Simulation summary

BaAu3Ge (space group #12), Zn-for-Au substitution (4-fold site), 1 of 18 replaced by PBEsol => substitution energy 0.2 eV
NbWCrMn (space group F-43m), neutral W vacancy, 32-atom cell by r²SCAN => mean outward shift of the defect site's first shell of neighbours 0.054 Å, largest shift of a host atom 0.077 Å
MgMnCu2S4 (space group #121), In-for-Cu substitution, 1 of 8 replaced by PBEsol+DMFT => largest lasting moment of a d shell in the paramagnet 3.775 μB, largest instantaneous moment of a d shell 3.940 μB
Ba2GeTe2F2 (space group #115), neutral Te-on-Ge antisite defect, relative to the pure elements, supercell of 28 atoms by r²SCAN => formation energy 0.4 eV
SrAu4ZnIn (space group I-4m2) by r²SCAN => theoretical band gap 0.0 eV
PtAl3InGa (space group #24) by MACE-MPA-0 (machine-learned potential) => bulk modulus 77 GPa
Ba2AgZn3 (space group #69), neutral Zn self-interstitial, relative to the pure elements, supercell of 24 atoms by HSE06 (remark: doubtful: it includes the strain energy of another functional's geometry) => formation energy 1.1 eV
4Hb-tantalum disulphide (space group #194), Gd-for-Ta substitution (site 2 of 2), with 25% gadolinium by LDA => density of states within about 0.4 eV of the Fermi level 0.653 states/eV per atom, spin polarisation near the Fermi level -1.25 %, net spin moment of the cell 6.99 μB, largest spin moment on one atom 7.167 μB
Tl3FeCl5 (space group #69), neutral vacancy on the Tl sublattice (14-fold site), 36-site supercell by HSE06 (remark: doubtful) => theoretical widest gap near the Fermi level 2.341 eV
Ru2CuAl3 (space group #129), neutral C at an interstitial site, 24-site supercell by r²SCAN => largest shift of a host atom 0.305 Å
Mg2Cd3Te5 (space group #44), (100) surface, t_film = 9.2 Å by PBEsol => theoretical band gap 1.9 eV [experimental value: Cd0.6Mg0.4Te (alloy, F-43m): band gap = 2.35 eV (film, 5 K)]
Sc3RhAl3Sn2, film, in (10-10) orientation,, ca. 12 Å thick, in the ordered crystal's own setting, outermost Sc sites occupied by Zr by r²SCAN (remark: doubtful) => density of states within about 0.2 eV of the Fermi level 0.292 states/eV per atom